Compound, Symmetry, System, experiment, Functional, Result
WNb4Ti3C8, #139, -, -, DFT-r2SCAN, E_form -0.7 eV/atom
MoGaInO6, #150, -, -, "a learned potential, on a structure that the potential relaxed and DFT didn't", "volume of the MLFF-optimized structure without DFT optimization 11.03 Å³ per atom; MLFF formation energy E_form of the MLFF-optimised structure without DFT re-optimisation -1.976 eV/atom; MLIP energy above competing phases (MLIP-relaxed structure, no DFT relaxation) 60 meV/atom"
CdP2, #98, temperature: 300, "CdP2 (P43212): thermal conductivity 15 W/(m K) (single crystal, 300 K)", DFT-r2SCAN, c-axis lattice thermal conductivity at 300 K from the Boltzmann transport equation with r2SCAN 6.95 W/m·K
SnAu2Sm, #225, -, -, DFT-r2SCAN, cell volume per atom 22 Å³ per atom
Mo4TaN3(10-10), #187, -, -, DFT-r2SCAN, surface energy γ 2.9 J/m²
Ga6LiSi, #74, -, -, "strained cells' levels (r²SCAN, without spin-orbit coupling)", hole deformation potential Ξh 1.1 eV
PHF4, #14, -, -, DFT-HSE06, theoretical minimum direct band gap 9.59 eV
Sn2OF2, #12, -, "density 5.11 g/cm³ (single crystal, measured density)", DFT-HSE06, theoretical minimum direct band gap 3.71 eV; calculated density 4.80 g/cc; E_compound − E_competing phases 9 meV/atom
MnAgSe2, #160, start: PBEsol, -, G₀W₀@PBEsol, "inelastic lifetime τ of 2 eV electrons from PBEsol-based G0W0 2.1 fs; electron inelastic mean free path at 2 eV (G0W0 on top of PBEsol) 0.6 nm; hole lifetime at 2 eV (G0W0 on PBEsol) 4.0 fs; hole λ_inel (2 eV, G₀W₀ on PBEsol) 1.1 nm; electron inelastic mean free path at 5 eV (G0W0 on top of PBEsol) 1.2 nm; ratio of majority-spin to minority-spin electron inelastic mean free paths at 2 eV (G0W0 on PBEsol) 20.6"
InZn2PS2, #29, -, -, DFT-HSE06, theoretical minimum direct band gap 2.49 eV; theoretical band gap including spin-orbit coupling 2.47 eV
MgBaLiNaP2, #26, -, -, DFT-r2SCAN, cell volume per atom 23 Å³ per atom
RuSi3, #194, -, -, "r²SCAN, with independent particles", imaginary part of the film's refractive index at 193 nm 3.66; real part of the film's complex refractive index at 193 nm 1.51; thickness giving an optical density (OD) of 3 at a wavelength of 193 nm 29 nm
Mo2Ga3Se7, #174, -, -, DD-r²SCANH with spin-orbit coupling, theoretical VBM–CBM gap 1.9 eV
BeOsSi, #107, -, -, r²SCAN+rVV10, cell volume per atom 11 Å³ per atom
Ti5Sc12N18(101), #2, -, -, DFT-r2SCAN, WF 2.8 eV
V2PbBaO7, #14, -, -, r²SCAN+rVV10, cell volume per atom 15 Å³ per atom